CaGa2Se4 (Fddd): calculated and measured properties

Density
- lab: 4.68 g/cm³ (BaIn2Se4 type, directly measured density)
- calculated, r2SCAN meta-GGA: 4.62 g/cm³
- calculated, r²SCANh: 4.63 g/cm³
- calculated, HSE06 hybrid DFT: 4.59 g/cm³

Volume
- lab: 25.00 Å³/atom (diffraction)
- calculated, r²SCANh: 25.39 Å³/atom
- calculated, HSE06 hybrid DFT: 25.59 Å³/atom
- calculated, r2SCAN meta-GGA: 25.46 Å³/atom